Calculated properties

Crystal; Symmetry; Case; Theory; Remark; Formation energy [eV/atom]; measured
B20 NiSi; -; -; PBE; doubtful: it includes the strain energy of another functional's geometry; -0.4; NiSi (Pnma): formation enthalpy = -86.3 kJ/mol
Al2Hg3Co6; P6_3/mcm, no. 193; -; PBE; -; 0.3; -
Ge5C3; Pmm2, no. 25; -; PET-MAD-S 1.6 (machine-learned potential); -; 0.5; -
AlGa2LuO6; R3, no. 146; -; WC; doubtful: it includes the strain energy of another functional's geometry; -2.6; -
Ni5Te8; P-3m1, no. 164; -; PBE; -; -0.2; -
Ga2PF; R3m, no. 160; -; rSCAN; doubtful: it includes the strain energy of another functional's geometry; -1.1; -
CoRuGeSi; P4mm; -; MS2; doubtful: it includes the strain energy of another functional's geometry; -0.2; -
HgGeF6; P4/mmm, no. 123; -; r²SCAN+D3(BJ); -; -1.9; -
GeTi2SnO6; Fm-3m, no. 225; -; PBEsol; -; -2.2; -
HgCdSSe; R3m, no. 160; -; PET-OMat-S+D3(BJ) (machine-learned potential); -; -0.4; -
TiGeO4; F-43m, no. 216; -; MACE-MPA-0 (machine-learned potential); -; -2.5; -
Pb2HfTiO6; P4/mmm; -; PBEsol; -; -2.4; -
PtRuSr; Imma, no. 74; -; SevenNet-0 (machine-learned potential); -; -0.3; -
HgZn3Se4; P3m1; -; PBEsol; -; -0.5; -
YNaSe2; R-3m, no. 166; -; PBE; -; -1.7; -
TaPtS4; P2/m; -; LDA; doubtful: it includes the strain energy of another functional's geometry; -0.7; -
AlGa2NAs2; I-4m2, no. 119; -; PBE; -; -0.2; -
Sr2ZnN2; I4/mmm; -; LDA; doubtful: it includes the strain energy of another functional's geometry; -0.8; -
Al2Mo3Ti3C4; P-3m1, no. 164; -; PET-MAD-S 1.6 (machine-learned potential); -; -0.6; -
Ti2HfBa3O9; Amm2, no. 38; -; SCAN; doubtful: it includes the strain energy of another functional's geometry; -3.6; -
GeSiO4; P321, no. 150; ordered P321 structure with 62% unlike-atom pairs; PBEsol; -; -2.2; -
EuVS4; I41/amd; -; PBEsol; -; -1.1; -
Sr3Ru2SnO9; P4/mmm; -; PBE; -; -1.9; -
NiCoRu2Si8; R3m, no. 160; -; PBEsol; doubtful: it includes the strain energy of another functional's geometry; -0.4; -